First-principles data

## LaLiSe2 in R-3m, No. 166
HSE results
remark: without LO-TO splitting
maximum zone-center phonon frequency (no LO-TO splitting): 240 cm^-1

## Li2Se3Si in Cmc2_1, No. 36
r2SCAN+D4 results
remark: without LO-TO splitting
maximum zone-center phonon frequency (no LO-TO splitting): 477 cm^-1

## La2O9W2 in P2_1/c, No. 14
r²SCAN results
remark: without LO-TO splitting
maximum zone-center phonon frequency (no LO-TO splitting): 888 cm^-1

## Sc2MoO6 in P42/mnm
r²SCAN results
remark: without LO-TO splitting
maximum zone-center phonon frequency (no LO-TO splitting): 831 cm^-1

## Ca3Ga4O9 in Cmm2, No. 35
r2SCAN+rVV10 results
remark: without LO-TO splitting
maximum zone-center phonon frequency (no LO-TO splitting): 790 cm^-1

## BaLu2O4 in Cmcm, No. 63
PBE0 results
remark: without LO-TO splitting
maximum zone-center phonon frequency (no LO-TO splitting): 597 cm^-1

## tetragonal BaO2 in I4/mmm
r2SCANh results
remark: without LO-TO splitting
maximum zone-center phonon frequency (no LO-TO splitting): 936 cm^-1
measured: highest zone-centre phonon = 843 cm⁻¹ (powder, Raman)

## lithium indium diphosphate in P2_1, No. 4
HSE results
remark: without LO-TO splitting
maximum zone-center phonon frequency (no LO-TO splitting): 1224 cm^-1

## LN-type zinc metastannate
HSE results
remark: without LO-TO splitting
maximum zone-center phonon frequency (no LO-TO splitting): 716 cm^-1

## magnesium metasilicate in P-1, No. 2
r²SCAN results
remark: without LO-TO splitting
maximum zone-center phonon frequency (no LO-TO splitting): 1129 cm^-1
measured: MgSiO3 (R-3): highest zone-centre phonon = 802 cm⁻¹ (powder, 293 K, Raman spectroscopy)

## α-SrSiO3 in C2/c
HSE results
remark: without LO-TO splitting
maximum zone-center phonon frequency (no LO-TO splitting): 1156 cm^-1

## CdMgP4Si2 in I-4, No. 82
r²SCAN results
remark: without LO-TO splitting
maximum zone-center phonon frequency (no LO-TO splitting): 480 cm^-1

## MnO6SrTe in P312, No. 149
r²SCAN results
remark: without LO-TO splitting
maximum zone-center phonon frequency (no LO-TO splitting): 699 cm^-1

## BeAl2O4 in Pnma
r²SCAN results
remark: without LO-TO splitting
maximum zone-center phonon frequency (no LO-TO splitting): 974 cm^-1

## CuAu-ordered Ga0.5Al0.5As in P-4m2, No. 115
r2SCANh results
remark: without LO-TO splitting
maximum zone-center phonon frequency (no LO-TO splitting): 379 cm^-1

## lithium dysprosium double tungstate in P2/c, No. 13
HSE results
remark: without LO-TO splitting
maximum zone-center phonon frequency (no LO-TO splitting): 944 cm^-1